Simulation summary

HISS gives BaIrNiCu (11-20) in R3m (6.3 Å thick) a work function of 3.01 eV. LDA (VWN) predicts that the point defect Co$_\text{Mn}$ in Heusler MnRu$_{2}$Sb (1-in-8 replacement) has a density of states within about 0.4 eV of the Fermi energy of 0.691 states/eV per atom, a degree of spin polarisation around E$_{F}$ of 58.40 %, a M$_{tot}$ per cell of 30.41 μB and a largest atomic spin magnetic moment of 3.425 μB. AM05 predicts that the point defect V$_\text{O}^{0}$ in Sr$_{6}$Sn$_{2}$O in P2$_{1}$/c (36 atoms per supercell) has a M$_{tot}$ per cell of 0.000 μB and a largest atomic spin magnetic moment of 0.000 μB. DFT-PBEsol gives Li substituting for Fe (site 1 of 2) in FeSi2 in Cmce (1 in 8) a theoretical E$_{gap}$ (HOMO-LUMO) of 0.000 eV. DFT-r2SCAN gives LaFe4Al8 in I4/mmm a density of states within about 0.4 eV of the Fermi energy of 0.511 states/eV per atom, a degree of spin polarisation around E$_{F}$ of -40.81 % and a largest atomic spin magnetic moment of 2.148 μB. DFT-HSE06 gives Pt$_{2}$Cu$_{3}$Al$_{2}$ (11-20) in R3m (4.1 Å thick) (remark: doubtful: it includes the strain energy of another functional's geometry) a specific surface energy of 1.58 J/m². r2SCAN+SOC predicts that the point defect V$_\text{Rh}^{0}$ (site 3 of 3) in WIrRh$_{2}$ in Amm2 (supercell size: 32 atoms, reference: pure elements) (remark: doubtful: it includes the strain energy of another functional's geometry) has a formation energy E$_{f}$ of 2.25 eV. HSE03 predicts that a 2D form of Zr$_{2}$Se$_{3}$Te in Cm (2L) has a theoretical direct gap E$_{g}$,dir of 0.378 eV. DFT-PBEsol gives Nb$_{5}$V (010) in C2/m (13.6 Å thick) a density of states within about 0.2 eV of the Fermi energy of 1.397 states/eV per atom. N12 predicts that the point defect Sn$_\text{i}^{0}$ in La$_{5}$Ir$_{2}$Sn in Fmmm (32 atoms per supercell) has a density of states within about 0.4 eV of the Fermi energy of 0.996 states/eV per atom. r2SCAN+D4+SOC predicts that the point defect V$_\text{P}^{0}$ (site 2 of 3) in In$_{8}$P$_{3}$Sb$_{5}$ in R3m (supercell size: 48 atoms, reference: pure elements) (remark: doubtful: it includes the strain energy of another functional's geometry) has a formation energy E$_{f}$ of 2.32 eV. vdW-DF-C09 predicts that a neutral P-on-As antisite (site 2 of 3) in GaAl5P3As3 in Pm (24-atom cell, from the pure elements) (remark: doubtful: it includes the strain energy of another functional's geometry) has a formation energy E$_{f}$ of -0.30 eV. DFT-HSE06 gives the point defect V$_\text{Mo}^{0}$ (8-fold site) in Ta$_{2}$Mo$_{3}$ in I4/mmm (25-site supercell, μ_Mo at the Mo-rich limit) (remark: doubtful: it includes the strain energy of another functional's geometry) a formation energy E$_{f}$ of 3.58 eV. DFT-PBEsol predicts that Mg$_{2}$Au$_{3}$Bi (101) in P4/mmm (12.7 Å thick) has a density of states within about 0.2 eV of the Fermi energy of 0.421 states/eV per atom. DFT-PBEsol predicts that Co$_{3}$Ni$_{2}$Ag in P-6m2 (remark: without LO-TO splitting) has a highest phonon wavenumber at q = 0 (without LO–TO splitting) of 295 cm⁻¹. BLYP predicts that the point defect Cd$_\text{Li}$ in K$_{5}$LiSb$_{2}$ in R-3m (1-in-4 replacement) (remark: doubtful: it includes the strain energy of another functional's geometry) has a ΔE$_{sub}$ of 0.78 eV. DFT-r2SCAN predicts that the point defect Ti$_\text{Ga}$ in chalcopyrite CuGaS$_{2}$ in I-42d (10% Ti-doped) has a M$_{tot}$ per cell of 1 μB and a largest atomic spin magnetic moment of 0.808 μB. r2SCAN+D3(BJ) predicts that the point defect Sc$_\text{Mo}$ (next to 3 S and 3 Se) in Mo$_{2}$V$_{2}$S$_{5}$Se$_{3}$ in P1 (1-in-4 replacement) has an a-axis lattice constant of 3.277 Å, a unit cell dimension b of 5.679 Å, a unit-cell parameter c of 12.76 Å, a doped-site bond distance d$_{avg}$, averaged over the 6 nearest neighbours of 2.545 Å and a relative change in volume per atom of 3.697 %. SCAN+rVV10 predicts that CrIr$_{3}$ in P6$_{3}$/mmc has a magnetic moment of 0.21 μB/atom. r2SCAN+rVV10 predicts that FeNiGe in P-62m has a volume of 12.4 Å³ per atom. WC predicts that Ag2BeSe4Si in No. 82 (remark: doubtful: it includes the strain energy of another functional's geometry) has an E$_{form}$ of -0.37 eV atom⁻¹. DFT-HSE06 gives the point defect In$_\text{Zn}$ in BaZn$_{2}$O$_{3}$ in Immm (5.56% In-doped) a theoretical largest energy gap near the Fermi level of 2.797 eV and a theoretical E$_{gap}$ (HOMO-LUMO) of 0.000 eV. DFT-r2SCAN gives the point defect F$_\text{O}$ (site 1 of 2) in Mn$_{2}$InTaO$_{6}$ in R3 (1-in-24 replacement) an a-axis lattice constant of 5.381 Å, a unit-cell parameter c of 14.33 Å, a doped-site bond distance d$_{avg}$, averaged over the 4 nearest neighbours of 2.317 Å and a relative change in volume per atom of 1.635 %. DFT-r2SCAN predicts that CsLaTe$_{2}$ (11-20) in R3m (11.7 Å thick) has an electron affinity χ of 2.42 eV. DFT-PBEsol predicts that BaBrI in P-62m has a theoretical bandgap of 3.20 eV. Measurements on BaBrI (Pnma) find an optical gap of 5.3 eV (78 K). r2SCAN+rVV10 predicts that Rb2Cu2ZrS4 in C2/m has an E$_{form}$ of -1.35 eV atom⁻¹. r2SCAN+rVV10 gives the point defect V$_\text{C}^{0}$ in Mn$_{4}$AuC$_{2}$As in P-6m2 (supercell size: 32 atoms, reference: pure elements) a formation energy E$_{f}$ of 0.56 eV. LAK predicts that the point defect Bi$_\text{Te}^{0}$ (3-fold site) in a sheet of Bi$_{2}$Sb$_{2}$Se$_{3}$Te$_{3}$ (20 atoms per supercell) (remark: doubtful) has an electron affinity χ of 4.68 eV. DFT-HSE06 predicts that the point defect Ru$_\text{Ta}^{0}$ in TaRuP in Pnma (supercell size: 24 atoms, reference: pure elements) (remark: doubtful: it includes the strain energy of another functional's geometry) has a formation energy E$_{f}$ of 1.43 eV. DFT-PBEsol predicts that Ca$_{3}$Al$_{2}$O$_{6}$ in I4/mmm has an elastic stiffness c13 of 64.25 GPa, an elastic stiffness c33 of 266.9 GPa, an elastic stiffness c44 of 74.74 GPa and a Poisson's ratio (Hill) of 0.278. v2-sregTM predicts that CaPdCuZn (11-20) in R3m (8.5 Å thick) has a density of states within about 0.2 eV of the Fermi energy of 0.478 states/eV per atom. optPBE-vdW predicts that the point defect Bi$_\text{In}$ in body-centered tetragonal In (1-in-32 replacement) has a density of states within about 0.4 eV of the Fermi energy of 0.466 states/eV per atom.